compound, symmetry, system, theory, result, experiment
WTi2O7, #11, -, r2SCAN+rVV10, shear modulus μ 64 GPa; E-modulus 160 GPa, -
U2MnN2, #139, -, r2SCAN+rVV10, calculated electronic band gap 0.00 eV, -
MnCoCuF6, #102, -, r2SCAN+U, crystal density 4.51 g/cc; E_compound − E_competing phases 19 meV/atom, -
Ga3MnLa, #119, -, DFT-r2SCAN, heat of formation -0.58 eV atom⁻¹, -
ZrSc2As2Se2, #160, -, r2SCAN+rVV10, cell volume per atom 22.6 Å³ per atom, -
PbCl4, P41212, -, DFT-PBE, calculated electronic band gap 1.86 eV, -
ScNiIrGa4, P4/mmm, -, DFT-r2SCAN, crystal density 9.03 g/cc; E_coh per atom 4.51 eV atom⁻¹; density of states at the Fermi level 0.258 per eV per atom, -
IrB2, Fm-3m, -, DFT-r2SCAN, heat of formation 0.47 eV atom⁻¹, -
In2RuLi, #225, compare: mixture, RPBE, RPBE equilibrium volume 17.84 Å³ per atom; ΔEf (RPBE) -0.112 eV atom⁻¹, volume 16.69 Å³/atom (diffraction)
KHgAu(CN)3, C2/m, -, "r2SCAN, on the structure from r2SCAN+rVV10", r2SCAN electronic dielectric constant ε∞ 3.38, -
RbBr3, P6222, -, DFT-r2SCAN, heat of formation -0.93 eV atom⁻¹, RbBr3 (Pnma): formation enthalpy -100 kcal/mol (298 K)
Cs2TlFeCl6, Fm-3m, -, r2SCAN+rVV10, net magnetic moment μ 0.00 μB/atom, -
Ca2AlAsO6, R-3, -, DFT-r2SCAN, cell volume per atom 10.1 Å³ per atom, -
Ca2AgF7, #2, -, DFT-r2SCAN, heat of formation -2.97 eV atom⁻¹, -
Be9Ni11, #12, -, DFT-r2SCAN, net magnetic moment μ 0.00 μB/atom, -
NH4Cl, P-43m, -, "diffusion Monte Carlo on cohesion (with LDA's fixed nodes, against r2SCAN+rVV10)", DMC correction to the cohesive energy 0.00 eV atom⁻¹; decrease in cohesive energy E_coh with diffusion Monte Carlo (DMC) 0.00 eV atom⁻¹, -
TiPdF8, #44, -, DFT-PBE, net magnetic moment μ 0.00 μB/atom, -
Cs2NaInI6, Fm-3m, -, r2SCAN+rVV10, crystal density 4.52 g/cc; E_compound − E_competing phases 27 meV/atom; E_coh per atom 2.65 eV atom⁻¹, -
HfLuS2, #194, -, DFT-PBE, shear modulus μ 73.6 GPa; E-modulus 184 GPa, -
double perovskite OsInSr2O6, -, -, DFT-r2SCAN, calculated minimum vertical gap between the valence and conduction bands 1.34 eV, -
KMnFeO4, Pc, -, r2SCAN+U, cell volume per atom 13.7 Å³ per atom, -
HgO, #194, -, r2SCAN+rVV10, crystal density 12.89 g/cc; E_compound − E_competing phases 182 meV/atom; E_coh per atom 2.06 eV atom⁻¹; density of states at the Fermi level 0.28 per eV per atom, "HgO (Pnma): density 11.14 g/cm³ (293 K, red form), cohesive energy 400 kJ/mol (heats of formation)"
CuLaSb2, #129, -, DFT-PBE, crystal density 7.35 g/cc; E_compound − E_competing phases -17 meV/atom; E_coh per atom 4.02 eV atom⁻¹; density of states at the Fermi level 0.367 per eV per atom, -
Ti6TlPbN, P3m1, -, DFT (LDA), cell volume per atom 15.6 Å³ per atom, -